formula	space group	theory	remark	ΔE<sub>f</sub> [eV/atom]	observed
SnZnAsSb	#160	DFT-HSE06	doubtful: it includes the strain energy of another functional's geometry	-0.2	-
Cu<sub>2</sub>HfCa	#123	PET-OMat-S (machine-learned potential)	-	-0.1	-
ScYSb<sub>2</sub>	#166	DFT (LDA)	-	-1.1	-
W2Mo	Cmmm	DFT-HSE06	doubtful: it includes the strain energy of another functional's geometry	0.0	-
TlAgTe	#62	DFT-PBEsol	-	-0.2	formation enthalpy = -63.59 kJ/mol (298 K, EMF)
Ga<sub>2</sub>CuAsSe<sub>2</sub>	#119	SCAN+rVV10	doubtful: it includes the strain energy of another functional's geometry	-0.4	-
La2Ag3Zn	Cm	vdW-DF2	doubtful	-0.4	-
Cu<sub>4</sub>PtCoMg<sub>2</sub>	#139	DFT-HSE06	not the ground state	-0.3	-
ordered PbS<sub>0.25</sub>Se<sub>0.75</sub>	#123	PET-OMAD-S (machine-learned potential)	-	-0.5	-
PtTi<sub>2</sub>S<sub>3</sub>Se<sub>3</sub>	#156	DFT-PBEsol	doubtful: it includes the strain energy of another functional's geometry	-0.9	-
cesium hexafluorotantalate	#225	DFT-HSE06	-	-3.4	-
Ni2CuIn3	Cmmm	MACE-MPA-0 (machine-learned potential)	-	-0.1	-
ordered Ga<sub>0.5</sub>Al<sub>1.5</sub>NP	#35	r²SCAN+D3(BJ)+SOC	-	-0.8	-
NbGaSr<sub>2</sub>O<sub>6</sub>	#87	DFT (LDA)	-	-3.1	-
Ba2TaO4	I4/mmm	DFT-r2SCAN	-	-3.0	-
MoWHfTa	#216	mBEEF	-	0.0	-
Sc3InGa2N6	Pmmm	N12	-	-0.7	-
Lu<sub>2</sub>AsPO<sub>8</sub>	#119	DFT-PBEsol	-	-2.8	-
HfO2	Pca21	MACE-MPA-0 (machine-learned potential)	-	-3.7	HfO2 (phase not stated): formation enthalpy = -271.1 kcal/mol, or -3.919 eV/atom (298 K)
SnY<sub>2</sub>CaO<sub>6</sub>	#146	DFT-HSE06	-	-3.0	-
AuNaC<sub>2</sub>	#123	DFT-PBEsol	-	0.3	-
ordered Cd<sub>0.75</sub>Zn<sub>0.25</sub>O	#139	rSCAN	doubtful: it includes the strain energy of another functional's geometry	-1.3	-
CaPd2Sb	R-3m	revTPSS	-	-0.7	-
Pt<sub>2</sub>Ta	#63	SOGGA	-	-0.8	-
YLa<sub>3</sub>B<sub>4</sub>S<sub>12</sub>	#6	DFT-r2SCAN	-	-1.3	-
BiAgLi<sub>2</sub>F<sub>6</sub>	#146	PET-MAD-S 1.6+D3(BJ) (machine-learned potential)	-	-2.6	-
TlY<sub>2</sub>CsSe<sub>4</sub>	#187	MACE-MPA-0 (machine-learned potential)	-	-1.6	-
W<sub>2</sub>VNb<sub>3</sub>	#156	RPA@r²SCAN	-	0.0	-
Ni<sub>4</sub>YGe	#65	DFT (LDA)	-	-0.6	-
SbB<sub>3</sub>N<sub>4</sub>	#115	BLYP	doubtful: it includes the strain energy of another functional's geometry	-0.4	-
KAgPo	P4/nmm	DFT (LDA)	-	-0.5	-
SnLa<sub>4</sub>Se<sub>2</sub>S	#139	PET-OMat-S (machine-learned potential)	-	-1.7	-